Calculated properties

tetragonal MgP₄Si₂Zn (I4̄) was studied in GGA-PBEsol, where its hole mass (harmonic mean over directions) equals 0.304 m_e, its shear modulus (Hill average) equals 41.66 GPa, its Young's modulus (Hill average) equals 107.2 GPa, its elastic constant C11 equals 125.6 GPa, its elastic constant C12 equals 60.57 GPa and its elastic constant C13 equals 67.15 GPa.

Within r²SCAN+D3(BJ), monoclinic La₂S₃ (C2/c) is found to have a volume of 31 Å³/atom. Experiment gives La2S3 (Pnma) a volume of 25.78 Å³/atom (diffraction).

Within PBEsol+DMFT, tetragonal Fe₅Ni (P4/mmm) (ε_[001] = -3%, uniaxial) (remark: not the ground state) is found to have a largest lasting moment of a d shell in the paramagnet of 1.899 μB, a largest instantaneous moment of a d shell of 2.430 μB and a mass enhancement of the quasiparticles of 4.076.

Within GGA-PBEsol, Ba4LiZn3Ge4 (I-42m) is found to have an elastic constant C33 of 42.25 GPa, an elastic constant C44 of 17.53 GPa, a Poisson's ratio (Hill average) of 0.228, a longitudinal speed of sound in a polycrystal of 3.288 km/s, a transverse speed of sound in a polycrystal of 1.951 km/s and an elastic Debye temperature of 218.3 K.

Within PET-MAD-S 1.6+D3(BJ) (machine-learned potential), Sb4S3SeTe2 (R3m) (+1.8% shear strain between [11-20] and [1-100]) is found to have a lowest optical phonon at the zone centre (negative if imaginary) of 19.02 cm⁻¹.

monoclinic As₄CdHgSr₄ (Cm) was studied in r²SCAN, where its volume equals 29 Å³/atom.

Within DFT-LDA, SnPbHgO2Cl2 (Cm) is found to have a theoretical smallest direct gap of 1.985 eV.

rhombohedral Al₂AsIn₃Sb₄ (R3m) (under biaxial strain of -1.5% in the (0001) plane, other dimensions fixed) was studied in HSE, where its theoretical band gap equals 0.4 eV.

orthorhombic C₂Ge₆PbSi₇ (Imm2) (ε_[001] = +0.8%, uniaxial) was studied in GGA-PBEsol, where its lowest optical phonon at the zone centre (negative if imaginary) equals 18.76 cm⁻¹.

Within GGA-PBEsol, Ba2Rh2Si3Ge3 (C2) (-1.5% uniaxial strain along [001]) is found to have a lowest optical phonon at the zone centre (negative if imaginary) of 85.80 cm⁻¹.

Within PET-OMat-S (machine-learned potential), NbNi (Pmma) (remark: without LO-TO splitting) is found to have a highest zone-center phonon of 249 cm-1.

Within r²SCAN, monoclinic Ba₄Br₃I₂P (Cm) is found to have a volume of 43 Å³/atom.

monoclinic NiRhRu₂ (P2/m) was studied in GGA-PBEsol, where its formation energy equals 0.1 eV/atom.

Within MACE-MPA-0 (machine-learned potential), Rb2MoI4Br2 (I4/mmm) (remark: doubtful: it relaxed to a cell whose proportions differ from the given one's by over 8%) is found to have a volume of 40 Å³/atom.

Within HSE, monoclinic AgSe₄Sr₂Y (P2/m) (remark: doubtful: it includes the strain energy of another functional's geometry) is found to have a formation energy of -1.8 eV/atom.

Within r²SCAN+rVV10, spinel MgO₄V₂ (ε_[001] = +0.8%, uniaxial) (remark: not the ground state) is found to have a volume of 10 Å³/atom. Experimentally, unstrained MgO4V2 (Fd-3m) has a volume of 10.66 Å³/atom (diffraction).

SrCr2C2 (I4/mmm) (-0.5% biaxial strain in the (001) plane) was studied in GGA-PBEsol, where its magnetic moment equals 0.0 μB/atom.

Within HLE16, tetragonal AlCuSe₂ (P4₂/m) is found to have a theoretical band gap of 3.7 eV. When AlCuSe2 (chalcopyrite, I-42d) is measured, the band gap is 2.67 eV (298 K).

tetragonal Al₃CuNiPt (P4mm) was studied in HSE, where its formation energy equals -0.7 eV/atom.

tetragonal BaC₂Fe₂ (I4/mmm) (+3% (001) biaxial strain) was studied in SOGGA (remark: without LO-TO splitting), where its highest zone-center phonon equals 606 cm-1.

tetragonal Cu₂HfSe₄Zn (I4̄) was studied in GGA-PBEsol (remark: without LO-TO splitting), where its highest zone-center phonon equals 236 cm-1.

monoclinic O₂Ti (C2/m) was studied in HSEsol, where its theoretical band gap equals 3.9 eV. In experiments on O2Ti (phase not stated), the band gap is 3.03 eV (0 K).

trigonal Ga₂Ni₂Si (P3̄m1) was studied in HSE (remark: without LO-TO splitting), where its highest zone-center phonon equals 328 cm-1.

tetragonal Ag₅Au (P4/mmm) was studied in GGA-PBEsol, where its resistivity times mean free path, ρλ (along c) equals 10.30 10⁻¹⁶ Ω m².